Computed values

Within r2SCAN+rVV10, NiSb₄Te₇ [P3̄m1] (at 8 GPa) (remark: doubtful: the average over energy may be far from the value at the Fermi level itself, and can even change the other way) is found to have a density of states within about 0.4 eV of the Fermi level of 0.425 states/eV per atom.
Within LAK, Mg2LuSbO6 [R3] (on the lattice of Mg2ScSbO6) is found to have a hole mass (harmonic mean over directions) of 2.962 m_e.
Fe₂NbZrP₂ [Pmn2₁] (+3% shear strain between [001] and [010]) was studied in DFT (PBEsol), where its energy relative to the unstrained cell equals 5.569 meV/atom and its shear stress equals 4.547 GPa.
Zn₂CaCs₂S₄ [C2/m] (+1% uniaxial strain along [010]) was studied in r2SCAN meta-GGA (remark: doubtful), where its hole mass (harmonic mean over directions) equals 0.906 m_e.
Within DFT-LDA, GaSc₃ [Pm3̄m] (remark: doubtful: it includes the strain energy of another functional's geometry) is found to have an energy of formation of -0.3 eV/atom.
Within HSE06 hybrid DFT, bcc Sn (at 3 GPa) is found to have a calculated band gap of 0.0 eV. When Sn (α) at ambient pressure is measured, the band gap is 0.0 eV (0 K, direct).
NiCoFe₅ [R3m] (+1.5% biaxial strain in the (10-10) plane) was studied in r2SCAN meta-GGA, where its net moment equals 2.2 μB/atom.
Within SevenNet-0+D3(BJ) (machine-learned potential), C₆H₆Al₂F₂O₄ [P1̄] is found to have a volume of 10 Å³/atom.
In₄Co₆AgAu [P3m1] was studied in r2SCAN meta-GGA, where its energy of formation equals 0.2 eV/atom.
CdRuBa₂O₆ [Fm3̄m] (on the lattice of Ba2RuZnO6) was studied in LAK, where its net moment equals 0.2 μB/atom.
BiCoTa₃ [P2₁/m] (on the lattice of Zr3CoBi) was studied in SG4, where its density of states within about 0.2 eV of the Fermi level equals 0.820 states/eV per atom.
V₄SiSe₈ [F4̄3m] was studied in r2SCAN meta-GGA, where its energy of formation equals -0.8 eV/atom.
Within r2SCAN+rVV10, SiSb₂Te₄ [R3m] (R3m order with 10% unlike pairs) is found to have a density of states within about 0.4 eV of the Fermi level of 0.364 states/eV per atom and an energy relative to the R-3m order with 40% unlike pairs of 27.67 meV/atom.
CH₇Ga₃O [P1̄] was studied in MS-B86bl (remark: doubtful), where its hole mass (harmonic mean over directions) equals 0.929 m_e.
Within DFT (PBEsol), Mo₂W₃Ta₃ [Immm] (-2.4% uniaxial strain along [001]) is found to have a density of states within about 0.2 eV of the Fermi level of 0.470 states/eV per atom, an energy relative to the unstrained cell of 8.922 meV/atom and a uniaxial stress, positive in tension of -7.340 GPa.
Cu₂Mg₂Si₃ [C2/m] was studied in mBEEF, where its density of states within about 0.2 eV of the Fermi level equals 0.266 states/eV per atom.
Within DFT-LDA, Pd₂MnTa [I4/mmm] (remark: not the ground state) is found to have an orbital moment of the most magnetic element of 0.014 μB.
Within WC, Al₅Cu₃NiRh [P4mm] (+1% biaxial strain in the (100) plane) is found to have a density of states within about 0.2 eV of the Fermi level of 0.311 states/eV per atom.
As₂Se₃ [C2/m] (at 1.5 GPa) was studied in HSE06+D3, where its longest distance from Se to its first shell of neighbours equals 2.801 Å and its change in volume equals -5.931 %.
CoUSb₂ [P4/nmm] was studied in DFT-LDA (remark: not the ground state; doubtful), where its energy of formation equals -0.2 eV/atom.
Bi₄Hf₅ [I4/m] (+1.6% biaxial strain in the (001) plane) was studied in DFT (PBEsol), where its volume equals 26 Å³/atom.
C₃₆H₂₂Br₃N₁₀ [P1̄] (at 0.5 GPa) was studied in r2SCAN+D4, where its largest spin moment on one atom equals 0.097 μB.
Rb2CsRhF6 [Fm-3m] was studied in DFT (PBEsol) (remark: doubtful), where its mean electron mass equals 1.48 m_e.
BaCu2Se2 [Pnma] (+1.2% biaxial strain in the (001) plane) was studied in MACE-MPA-0 (machine-learned potential), where its volume equals 23 Å³/atom. When unstrained BaCu2Se2 (Pnma) is measured, the volume is 21.78 Å³/atom (diffraction).
rutile SnO₂ [P4₂/mnm] (+0.8% uniaxial strain along [110]) was studied in HSE06 hybrid DFT, where its volume equals 12 Å³/atom. Experiment gives unstrained SnO2 (P42/mnm) a volume of 11.92 Å³/atom (diffraction).
Al₂InSb₃ [Imm2] (+2.25% shear strain between [010] and [100]) was studied in MACE-MPA-0 (machine-learned potential) (remark: without LO-TO splitting), where its top optical phonon equals 286 cm-1.
PbSiGe₂ [Amm2] was studied in WC, where its density of states within about 0.2 eV of the Fermi level equals 0.088 states/eV per atom.
Within PET-OMat-S (machine-learned potential), BAl₄P₄As [R3m] is found to have an elastic constant C44 of 41.90 GPa, a Poisson's ratio (Hill average) of 0.269, a Vickers hardness (empirical estimate) of 6.986 GPa, a longitudinal speed of sound in a polycrystal of 7.373 km/s, a transverse speed of sound in a polycrystal of 4.143 km/s and an elastic Debye temperature of 509.4 K.
Ni₄In [Immm] (on the lattice of PtNi4) was studied in r2SCAN meta-GGA, where its density of states within about 0.2 eV of the Fermi level equals 1.044 states/eV per atom, its spin polarisation near the Fermi level equals -60.42 % and its largest spin moment on one atom equals 0.631 μB.
Within r2SCAN meta-GGA, MgZnMo2N4 [P-3m1] (-3.6% uniaxial strain along [0001]) is found to have a hole mass (harmonic mean over directions) of 0.611 m_e, an energy relative to the unstrained cell of 25.38 meV/atom and a uniaxial stress, positive in tension of -23.20 GPa.
PtSi₄ [Ccce] was studied in DFT-LDA, where its volume equals 15 Å³/atom.
Within HSEsol, Pt₃Se₂ [R32] is found to have a calculated band gap of 0.0 eV.